r²SCAN run on Cs2GeF6 in Fm-3m finished: shear modulus = 7 GPa, Young's modulus = 18 GPa
r²SCAN linear response, Monte Carlo run on Mn2Be17 in R-3m, no. 166, transition: Curie finished: Curie temperature by linear response = 1474 K
r²SCAN run on dry ice (CO2) finished: volume = 14.5 Å³ per atom [expt.: volume 14.82 Å³/atom (150 K, diffraction)]
r²SCAN run on Sr2CdSn in Fm-3m, no. 225 finished: density = 5.13 g/cm³, energy above competing phases = 18 meV/atom, cohesive energy = 2.59 eV/atom, states at Fermi level = 0.09 per eV per atom
r²SCAN run on HfCo5 in P63mc, no. 186 finished: density = 10.55 g/cm³, energy above competing phases = 39 meV/atom, cohesive energy = 5.13 eV/atom, states at Fermi level = 0.77 per eV per atom
r²SCAN+rVV10 run on Cs3ICl2 in P4/mmm, no. 123 finished: calculated band gap = 4.27 eV
r²SCAN+rVV10 run on Na3Ni5O10Br2 in Cm, no. 8 finished: density = 4.09 g/cm³, energy above competing phases = 53 meV/atom, cohesive energy = 4.16 eV/atom
r²SCAN run on TaIr2 in Cmcm (remark: the magnetic order is undecided) finished: largest atomic moment = 0.15 μB, magnetisation = 0.05 T, size of the spin polarisation at Fermi level = 31 %, lead of parallel spins over the best other order = 1.2 meV per magnetic atom
a test of r²SCAN's magnetic order (no splitting calculated) run on IrOF2 in C2/c, no. 15 finished: mean altermagnetic splitting in HSE06 = 0.000 eV
r²SCAN+rVV10 run on ordered Cs0.2Li0.8I0.6Cl0.4 in P-4m2, no. 115 finished: net magnetic moment = 0.00 μB per atom
r²SCAN run on SrLaCrTaO6 in P21 finished: formation energy = -3.14 eV per atom
HSE run on CuSiO2F2 in Cmcm, no. 63 finished: calculated least direct gap = 4.63 eV
r²SCAN run on SrPbO3 in R-3, no. 148 finished: mass that the first step gives off as O2 = 2.3 %
the learned potential PET-MAD (on structures that it relaxed and DFT didn't) run on beta-Ag2Te in P21/c, no. 14, ion: Ag, by: vacancy finished: migration barrier for Ag by vacancies, by a learned potential = 0.17 eV, migration barrier for Ag by vacancies in all three directions, by a learned potential = 0.23 eV
r²SCAN run on Sr3ZnRhO6 in R-3c finished: energy given off on taking up CO2 = 2.25 eV per molecule, mass that the first step takes up as CO2 = 8.3 %
PBEsol+U+V (U and V by linear response) run on Fe9O10 in P-1, no. 2, element: Fe finished: largest moment of an atom by PBEsol+U+V = 3.87 μB
GGA-PBE run on Hf3NiB2 in Amm2, no. 38 finished: formation energy = -0.58 eV per atom
GGA-PBEsol run on Rh2Sb in Fm-3m, no. 225 finished: phonon-limited resistivity at 300 K along the best direction = 5.24 μΩ cm, ratio of the highest to the lowest resistivity by direction = 1.00, phonon-limited resistivity at 77 K by Ziman's formula = 0.93 μΩ cm, rise of the phonon-limited resistivity with temperature at 300 K = 0.35 % per K, Drude lifetime of the electrons at 300 K = 28.3 fs, plasma energy in PBEsol = 5.75 eV
r²SCAN run on GdCuZn2P3 in P63/mmc (remark: the magnetic order is undecided) finished: net magnetic moment = 0.99 μB per atom
HSE run on LuTeF in Cmcm, no. 63 finished: calculated band gap = 2.13 eV
r²SCAN run on B2PS in P-3m1, no. 164 finished: electronic permittivity by r2SCAN = 6.38
r²SCAN run on Sr2CaBr6 in Pnnm, no. 58 finished: electronic permittivity by r2SCAN = 2.92
r²SCAN run on PbSnF6 in R-3, no. 148 finished: electronic permittivity by r2SCAN = 2.82
r²SCAN run on Li2ZrP2 in P-3m1 finished: volume = 17.1 Å³ per atom
HSE run on K3Lu5O9 in P-31m, no. 162 finished: density = 7.24 g/cm³, energy above competing phases = 69 meV/atom
r²SCAN+U run on LiV8O16 in P1, no. 1 finished: formation energy = -2.44 eV per atom
r²SCAN run on Mn2Fe3Ni9P7 in P-6, no. 174 finished: formation energy = -0.49 eV per atom
GGA-PBE run on Y4Ir2CuBr2 in I4/mmm, no. 139 finished: net magnetic moment = 0.00 μB per atom
GW (G₀W₀@r²SCAN) run on LuZnPS in P63mc, start: r²SCAN finished: calculated band gap = 1.98 eV
r²SCAN run on TiSi2 in I4/mmm, no. 139 finished: volume = 16.1 Å³ per atom [expt.: TiSi2 (Fddd): volume 14.14 Å³/atom (diffraction)]
r²SCAN+U run on Rb2KCoF6 in P4/m, no. 83 (remark: the magnetic order is undecided) finished: net magnetic moment = 0.00 μB per atom
GGA-PBE run on MgV11H8 in P4/mmm, no. 123 finished: formation energy = -0.06 eV per atom